First-principles data

- cubic Laves phase Zn₂Hf, +1.6% biaxial strain in (001), no Poisson relaxation: DFT-PBEsol phonon-limited basal-plane resistivity at 300 K 71.27 μΩ·cm, ρph(300 K) along c 79.08 μΩ·cm, λep 0.806, electron mean free path λ (300 K) 1.764 nm
- VSe (space group P63/mmc), on the lattice of VP: DFT-PBEsol phonon-limited basal-plane resistivity at 300 K 30.36 μΩ·cm, ρph(300 K) along c 14.98 μΩ·cm, λep 0.495, electron mean free path λ (300 K) 4.341 nm
- Ti2CGe MAX phase (space group P63/mmc), at 12 GPa: DFT-PBEsol phonon-limited basal-plane resistivity at 300 K 11.86 μΩ·cm, ρph(300 K) along c 12.47 μΩ·cm, λep 0.253, electron mean free path λ (300 K) 11.60 nm [experimental value: Ti2CGe (211 MAX phase, P63/mmc) at ambient pressure: resistivity 30 μΩ cm (300 K)]
- B2 LuAu (space group Pm-3m), -1.5% biaxial strain in the (001) plane: DFT-r2SCAN phonon-limited basal-plane resistivity at 300 K 17.66 μΩ·cm, ρph(300 K) along c 17.50 μΩ·cm, λep 0.472, electron mean free path λ (300 K) 6.490 nm
- α-Ta₂C (space group P3̄m1): DFT-r2SCAN phonon-limited basal-plane resistivity at 300 K 15.25 μΩ·cm, ρph(300 K) along c 12.05 μΩ·cm, λep 0.196, electron mean free path λ (300 K) 17.71 nm [experimental value: resistivity 49 μΩ cm (293 K)]
- tetragonal Pd₂CaP₂ (space group I4/mmm): DFT-PBEsol phonon-limited basal-plane resistivity at 300 K 27.38 μΩ·cm, ρph(300 K) along c 10.63 μΩ·cm, λep 0.420, electron mean free path λ (300 K) 7.871 nm [experimental value: electron–phonon coupling constant 0.46 (single crystal, by McMillan's formula)]
- bcc V, +1.5% [001] uniaxial strain, lateral dimensions fixed: DFT-PBEsol phonon-limited basal-plane resistivity at 300 K 25.10 μΩ·cm, ρph(300 K) along c 25.47 μΩ·cm, electron mean free path λ (300 K) 1.551 nm [experimental value: unstrained V (Im-3m): resistivity 19.7 μΩ cm (polycrystal, 293 K, handbook value), resistivity 19.9 μΩ cm (295 K, residual resistivity subtracted)]
- hexagonal MoP (space group P6̄m2): DFT-PBEsol phonon-limited basal-plane resistivity at 300 K 11.49 μΩ·cm, ρph(300 K) along c 8.297 μΩ·cm, λep 0.266, electron mean free path λ (300 K) 11.23 nm, wavenumber of the lowest-lying optical phonon at the Brillouin zone centre (negative if imaginary) 409.9 1/cm
- AlB2-type NbB2 (space group P6/mmm), at 4 GPa: DFT-PBEsol phonon-limited basal-plane resistivity at 300 K 8.084 μΩ·cm, ρph(300 K) along c 7.807 μΩ·cm, λep 0.664, electron mean free path λ (300 K) 8.168 nm [experimental value: NbB2 (AlB2 type, P6/mmm) at ambient pressure: resistivity 32 μΩ cm (298 K); NbB2 (P6/mmm) at ambient pressure: resistivity 12 μΩ cm (295 K, handbook value), electron–phonon coupling constant 0.36 (polycrystal, by McMillan's formula, McMillan formula from calorimetric Tc and Debye temperature)]
- Pt2Ga3 (space group P-3m1), -0.75% biaxial strain in the (0001) plane: DFT-PBEsol phonon-limited basal-plane resistivity at 300 K 12.48 μΩ·cm, ρph(300 K) along c 28.01 μΩ·cm, λep 0.338, electron mean free path λ (300 K) 12.05 nm
- ZrTiN2 (space group P4/mmm), 1 + 1 superlattice: DFT-PBEsol (remark: doubtful) phonon-limited basal-plane resistivity at 300 K 21.27 μΩ·cm, λep 0.883
- TiN, +2.4% [001] uniaxial strain: DFT-PBEsol phonon-limited basal-plane resistivity at 300 K 14.36 μΩ·cm, ρph(300 K) along c 20.78 μΩ·cm, λep 0.738, electron mean free path λ (300 K) 3.908 nm [experimental value: unstrained TiN (face-centred cubic, Fm-3m): resistivity 25 μΩ cm (298 K); unstrained TiN (rock-salt, Fm-3m): resistivity 25 μΩ cm]
- L11 CuPt, at 20 GPa: DFT-PBEsol phonon-limited basal-plane resistivity at 300 K 2.101 μΩ·cm, ρph(300 K) along c 3.848 μΩ·cm, λep 0.124, electron mean free path λ (300 K) 34.56 nm
- alpha-Sc: DFT-r2SCAN phonon-limited basal-plane resistivity at 300 K 85.11 μΩ·cm, ρph(300 K) along c 35.26 μΩ·cm, λep 0.634, electron mean free path λ (300 K) 1.865 nm [experimental value: resistivity 70.9 μΩ cm (in the basal plane, 295 K, handbook value), resistivity 26.9 μΩ cm (along c, 295 K, handbook value)]
- LaNi2P2 (space group I4/mmm): DFT-PBEsol phonon-limited basal-plane resistivity at 300 K 28.09 μΩ·cm, ρph(300 K) along c 17.10 μΩ·cm, λep 0.335, electron mean free path λ (300 K) 7.862 nm [experimental value: resistivity 152 μΩ cm (polycrystal, 300 K, four-probe ac)]
- nickeline (NiAs) (space group P63/mmc), +2% biaxial strain in the (0001) plane: DFT-r2SCAN phonon-limited basal-plane resistivity at 300 K 16.37 μΩ·cm, ρph(300 K) along c 17.95 μΩ·cm, λep 0.564, electron mean free path λ (300 K) 5.564 nm [experimental value: unstrained NiAs (niccolite, P63/mmc): resistivity 200 μΩ cm (natural mineral sample)]